1. Cu8O3S [P-42m], -2% uniaxial strain along [110]: MACE-MPA-0+D3(BJ) (machine-learned potential) volume 13.9 Å³ per atom
2. orthorhombic ordered Nb0.5Ta0.5TiSi2 [Pmm2, No. 25]: PET-MAD-S 1.6 (machine-learned potential) (remark: without LO-TO splitting) highest zone-center phonon frequency 429 cm⁻¹
3. wurtzite InAs [P63mc]: PET-MAD-S 1.6+D3(BJ) (machine-learned potential) bulk modulus 58 GPa [experiment: InAs (F-43m): bulk modulus = 57.9 GPa (from measured elastic constants)]
4. rock-salt InN [Fm-3m]: PBE density of states within about 0.4 eV of the Fermi level 0.039 states/eV per atom, shear modulus (Hill average) 95.43 GPa, Young's modulus (Hill average) 238.7 GPa, Poisson's ratio (Hill average) 0.251, longitudinal speed of sound in a polycrystal 5.915 km/s, transverse speed of sound in a polycrystal 3.412 km/s
5. tetragonal magnesium oxide (MgO) [P4_2/mnm, No. 136]: HSE06@PBE computed band gap 5.11 eV [experiment: MgO (Fm-3m): band gap = 8.0 eV (probably optical gap)]
6. orthorhombic TiTaO4 (titanium tantalum oxide) [Cmmm, No. 65], at 7.5 GPa: PBEsol density of states within about 0.2 eV of the Fermi level 0.581 states/eV per atom, spin polarisation near the Fermi level 8.99 %, largest spin moment on one atom 0.099 μB
7. trigonal MgHg2S3 (magnesium mercury sulfide) [P3m1, No. 156]: LDA bulk modulus 64 GPa
8. rhombohedral Au2In3Sn intermetallic [R3m, No. 160]: PBEsol volume 23.7 Å³ per atom
9. tetragonal RuRh2Co2 intermetallic [I4/mmm, No. 139]: r2SCAN+rVV10 (remark: doubtful: it includes the strain energy of another functional's geometry) formation energy 0.05 eV per atom
10. orthorhombic MgY2NiLi intermetallic [Cmmm, No. 65]: revPBE density of states within about 0.2 eV of the Fermi level 0.706 states/eV per atom
11. delta2-molybdenum mononitride, -4.5% uniaxial strain along [0001], other dimensions held: LAK density of states within about 0.2 eV of the Fermi level 0.421 states/eV per atom, mean Fermi velocity 7.383 10⁵ m/s
12. CrTiMoN3 [P3m1]: PET-OMat-S (machine-learned potential) bulk modulus 253 GPa